HSE run on ytterbium dibromide (YbBr₂) (space group Pnnm), (010) surface, d_slab = 10.2 Å (remark: 4f levels left out) finished: calculated bandgap energy = 5.60 eV
GGA-PBEsol run on BiPt₁₆Sb (space group C2/m) finished: avg. distance from Sb to its 12 NNs = 2.812 Å, avg. distance from Bi to its 12 NNs = 2.852 Å
HSE12s run on zinc carbodiimide (ZnCN₂) (space group C2) finished: calculated widest gap in the density of states around EF = 4.980 eV, calculated energy gap between occupied and unoccupied states = 4.980 eV; vs expt.: ZnCN2 (I-42d): band gap = 4.32 eV (indirect gap)
HISS run on GaInSe₂ (space group P4/mmm) (remark: doubtful) finished: energy of mixing ΔE_mix (reference states: InSe and GaSe, both in space group Fm3̄m) = 5.491 meV per atom